DFT results

crystal  symmetry  system  method  theoretical E$_{g}$^dir [eV]  experiment
hexagonal BiTaC$_{2}$  P6$_{3}$mc  -  HSE03  1.854  -
hexagonal InGaO3  P63/mmc  at 3 GPa  WC  1.846  InGaO3 (β-Ga2O3 type, C2/m) at ambient pressure: band gap = 3.3 eV (approximate)
hexagonal CO$_{2}$ (carbon dioxide)  P6$_{4}$22  -  GW (G0W0 from PBE)  9.498  -
trigonal ScGe$_{2}$SbS$_{5}$  P3m1  -  LDA  0.829  -
wurtzite cadmium telluride  P6$_{3}$mc  uniaxial [1$\bar{1}$00] strain of +0.5%  PBE  0.801  CdTe (P63mc): band gap = 1.47 eV (film, UV-Vis absorption)
orthorhombic Ge$_{3}$TiO$_{8}$  Cmmm  -  HSE06  1.675  -
ZnO (zinc oxide)  -  [0001], [11$\bar{2}$0] shear strain component = +1.8%  GW (G0W0 from PBE)  1.611  unstrained ZnO (wurtzite, P63mc): band gap = 3.37 eV
orthorhombic AlTaO$_{4}$ (aluminum tantalate)  Cmc2$_{1}$  [001], [010] shear strain component = +6.75%  HSE03  4.688  -
orthorhombic LiCuS$_{2}$  Pnnm  biaxially strained by -1.5% in the (010) plane  HSE06  1.779  -
orthorhombic Al$_{3}$P$_{2}$As  Imm2  -  HSE06  2.316  -
GeBiSbSe$_{4}$  -  sheet  PBEsol  0.973  -
YAgOS  P3m1  -  PBE  1.006  -
WMoTe4  -  sheet, -0.8% biaxial strain in its plane  PBE  1.134  -
trigonal BeZnS$_{2}$  P3m1  +3% biaxial (0001) strain at constant perpendicular cell length  PBE  2.952  -
La2TaSbO8  Cm  +2% biaxial strain in the (010) plane  HSE06+D3(BJ)  5.093  -
hexagonal GaS (gallium(II) sulfide)  P6$_{3}$mc  [1$\bar{1}$00], [11$\bar{2}$0] shear strain component = +3.38%  PBE+D3(BJ)  1.613  unstrained GaS (phase not stated): smallest direct gap = 3.05 eV (single crystal, 77 K)